Simulation summary

α-WSi2, under biaxial strain of -2% in the (001) plane | MACE-MPA-0 (machine-learned potential) | volume: 13.1 Å³ per atom [expt.: unstrained WSi2 (I4/mmm): volume = 13.48 Å³/atom (diffraction)]
GdRhZn (Pnma) | PBE+U | volume: 19.6 Å³ per atom
half-Heusler NbFeBi (F-43m) | BLYP | volume: 19.7 Å³ per atom
Pb3Sn2S2Se3 (R3m) | MACE-MPA-0 (machine-learned potential) | volume: 28.3 Å³ per atom
Pb2CuIn (P4/mmm) | DFT-PBEsol | volume: 24.0 Å³ per atom
NbZr2Ta5Si4 (Cmm2) | MACE-MPA-0 (machine-learned potential) | volume: 16.9 Å³ per atom
Sn5ZnO6 (P4mm) | PBE+D3(BJ) | volume: 17.3 Å³ per atom
CoAg2Cu5 (P3m1), under uniaxial strain of -2.25% in the [1-100] direction | PET-OMat-S (machine-learned potential) | volume: 13.3 Å³ per atom
MgZn (Pm-3m) | DFT-PBEsol | volume: 17.3 Å³ per atom
Ca2ZrGeO6 (Amm2) | MACE-MPA-0 (machine-learned potential) (remark: doubtful: it relaxed to a cell whose proportions differ from the given one's by over 8%) | volume: 14.0 Å³ per atom
MnRhHg2 (Fm-3m), P = 3 GPa | DFT-PBE (remark: doubtful) | volume: 17.2 Å³ per atom
BaSrCoNiO5 (Pmmm), under biaxial strain of -1.5% in the (100) plane | SevenNet-l3i5 (machine-learned potential) | volume: 13.2 Å³ per atom
hcp Co (P6_3/mmc), under biaxial strain of +3.6% in the (0001) plane | SevenNet-0 (machine-learned potential) | volume: 11.4 Å³ per atom [expt.: unstrained Co (P63/mmc): volume = 11.08 Å³/atom (diffraction)]
β-Ge3N4 | DFT-PBEsol | volume: 12.4 Å³ per atom
YLuGa2O6 (I-42m), P = 7.5 GPa | DFT-PBE | volume: 10.7 Å³ per atom
B2 MgAg | DFT-r2SCAN | volume: 18.0 Å³ per atom [expt.: volume = 16.85 Å³/atom (diffraction)]
FeCoO2 (R-3m) | DFT-PBEsol | volume: 9.3 Å³ per atom
GeSi3O8 (P2/m), under biaxial strain of -1% in the (001) plane | DFT-PBE | volume: 8.4 Å³ per atom
thortveitite-type In2Ge2O7 (C2/m), P = 3 GPa | PET-OMat-S (machine-learned potential) | volume: 13.2 Å³ per atom [expt.: In2Ge2O7 (C2/m) at ambient pressure: volume = 12.54 Å³/atom (diffraction)]
ZrSi4C5 (R3m) | DFT-PBEsol | volume: 11.4 Å³ per atom
HgTe (F-43m) | CHGNet 0.3.0 (machine-learned potential) | volume: 36.9 Å³ per atom [expt.: volume = 33.50 Å³/atom (diffraction)]
trigonal Te, under biaxial strain of +1% in the (10-10) plane | PBE+D3(BJ) | volume: 32.3 Å³ per atom [expt.: unstrained Te (P3121): volume = 34.00 Å³/atom (diffraction)]
MgCo3O4 (Pm) | PET-OMat-S (machine-learned potential) | volume: 12.3 Å³ per atom
AlNbAs2Cl2 (P2/m), P = 8 GPa | r2SCAN+D3(BJ) | volume: 17.9 Å³ per atom
ZrPbS (P4/nmm), P = 1 GPa | SevenNet-l3i5 (machine-learned potential) | volume: 20.9 Å³ per atom
SnCdGe2N4 (Cm) | PET-OMat-S (machine-learned potential) | volume: 14.2 Å³ per atom
Li4RhH4 (I4/m) | PET-OMat-S (machine-learned potential) | volume: 8.8 Å³ per atom [expt.: volume = 9.18 Å³/atom (diffraction)]
InAl3As4 (Pm) | MACE-MPA-0+D3(BJ) (machine-learned potential) | volume: 24.1 Å³ per atom
MnPt3 (P4/mmm) | DFT-PBE (remark: not the ground state) | volume: 15.1 Å³ per atom [expt.: MnPt3 (Pm-3m): volume = 14.83 Å³/atom (diffraction)]
CaF2-type NiSi2 | RPBE | volume: 13.8 Å³ per atom [expt.: volume = 13.17 Å³/atom (diffraction)]
KYS2 (R-3m), +1.5% uniaxial strain along [11-20] | PET-OMat-S (machine-learned potential) | volume: 26.4 Å³ per atom [expt.: unstrained KYS2 (R-3m): volume = 25.54 Å³/atom (293 K, diffraction)]
TeMoO6 (P4/mmm) | DFT-PBEsol (remark: doubtful) | volume: 13.6 Å³ per atom